Calculated properties

WRuSi in P31m
functional: PBE
remark: doubtful: the average over energy may be far from the value at the Fermi level itself, and can even change the other way
D(E) averaged from about 0.4 eV below to about 0.4 eV above EF: 0.867 states/eV per atom

Al₆P₅N in P31m, no. 157, neutral Nᵢ defect, 36 atoms per supercell
functional: r2SCAN
maximum host-atom displacement Δr_max: 0.622 Å

InScAl₂O₆ in P2₁/c, no. 14
functional: MACE-MPA-0 (machine-learned potential)
average volume per atom: 11.2 Å³ per atom

Hf₃ZrO₈ in I-42m, no. 121, neutral Zr_Hf defect (site 1 of 2), 24 atoms per supercell
functional: HSE06@PBE
calculated widest gap in the density of states around EF: 6.335 eV
calculated energy gap between occupied and unoccupied states: 6.335 eV

rutile MoO2 in P42/mnm, (001) surface, 4.8 Å film
functional: PBE
work function φ: 3.21 eV
expt.: MoO2 (P21/c): work function = 5.9 eV (photoemission spectroscopy)

Cd₃Zn₂S₃Se₂ in R3m, no. 160
functional: AM05
CBM effective mass: 0.11 mₑ

Fe3Ge in Pm-3m, (111) surface, 10.5 Å film
functional: PBE
D(E) averaged from about 0.2 eV below to about 0.2 eV above EF: 0.605 states/eV per atom
spin polarization P close to the Fermi level: -45.91 %
maximum local spin moment: 2.335 μ_B

HfSSe in P-3m1, no. 164, 2D form, 4-layer stack
functional: PBE
ionization potential (IP): 5.77 eV

Heusler TiRu₂Al, Pt_Ru defect, sublattice concentration 1/16
functional: r2SCAN
remark: doubtful
D(E) averaged from about 0.4 eV below to about 0.4 eV above EF: 0.588 states/eV per atom

SnPtSe₄ in P2/m, no. 10, As_Se defect (next to 1 Pt and 2 Sn), sublattice concentration 1/16
functional: rev-vdW-DF2
unit-cell parameter a: 5.294 Å
lattice parameter b: 3.862 Å
length of lattice vector c: 6.678 Å
average distance from the dopant site to its 3 nearest neighbors: 2.662 Å
lattice volume change on a per-atom basis: -2.457 %

In₃As₂Sb in Pm, no. 6
functional: r2SCAN
calculated energy gap between occupied and unoccupied states: 0.000 eV

(11-20)-oriented delta-tungsten mononitride surface in P-6m2, no. 187, slab thickness = 8.6 Å
functional: PBE
D(E) averaged from about 0.2 eV below to about 0.2 eV above EF: 0.542 states/eV per atom

titanium monosilicide (TiSi), (001)-oriented slab, about 10 Å thick, with aluminum in place of the outermost silicon
functional: PBEsol
D(E) averaged from about 0.2 eV below to about 0.2 eV above EF: 0.784 states/eV per atom
spin polarization P close to the Fermi level: -8.06 %
maximum local spin moment: 0.454 μ_B

HfZrSSe₃ in Pm, no. 6
functional: SevenNet-l3i5+D3(BJ) (machine-learned potential)
remark: without LO-TO splitting
maximum zone-center phonon frequency (no LO-TO splitting): 318 1/cm

Sr2PbO4 in Pbam
functional: PBEsol
unit-cell parameter a: 6.138 Å
lattice parameter b: 10.07 Å
length of lattice vector c: 3.500 Å
expt.: a = 6.155, b = 10.06, c = 3.498 Å (diffraction, on the paper's own axes)

thortveitite-type Mg2As2O7 in C2/m, (110) surface, 10.4 Å film
functional: PBE
average nearest-neighbor distance: 1.765 Å
slab thickness between the outermost nuclei: 9.589 Å
separation of the closest pair of atoms: 1.686 Å

Co₂NiSi₆ in P-3m1, no. 164, neutral Si_Co defect, 36-atom cell, chemical potentials of the pure elements
functional: SevenNet-l3i5 (machine-learned potential)
formation energy E_f: 2.79 eV

(10-10)-oriented Cd₃Zn₃TeS₂Se₃ surface in P31m, no. 157, slab thickness = 18.9 Å
functional: PBE
electron affinity χ: 4.33 eV

Sn2GeSeTe2 in P3m1
functional: PET-OMAD-S (machine-learned potential)
bulk modulus B0: 38 GPa

WC-type niobium nitride, neutral V_Nb defect, biaxial ε∥ = -0.5% on (0001), 36 atoms/cell
functional: r2SCAN
D(E) averaged from about 0.4 eV below to about 0.4 eV above EF: 0.177 states/eV per atom

KFeSe2 in C2/c
functional: r²SCAN+rVV10
maximum local spin moment: 3.334 μ_B
expt.: ordered moment = 3 μB (for Fe, moment perpendicular to chain)

CuSnO₂ in P4mm, no. 99
functional: PBE+D3
formation energy from the elements: -0.74 eV atom⁻¹

HfZrC₂ in Pmmn, no. 59
functional: PBE
calculated energy gap: 0.00 eV

TaMo2 in Cmcm, (001) surface, 11.2 Å film
functional: PBEsol
remark: doubtful
D(E) averaged from about 0.2 eV below to about 0.2 eV above EF: 0.764 states/eV per atom